In experiments on unstrained SiC (3C (zinc blende), F-43m), the highest zone-centre phonon is 797.5 cm⁻¹ (292 K, FTIR reflectance).
Task: estimate the r²SCAN+D4 result for 3C-SiC (+1.5% shear strain between [110] and [001]) (remark: without LO-TO splitting).
Answer: top optical phonon 812 cm⁻¹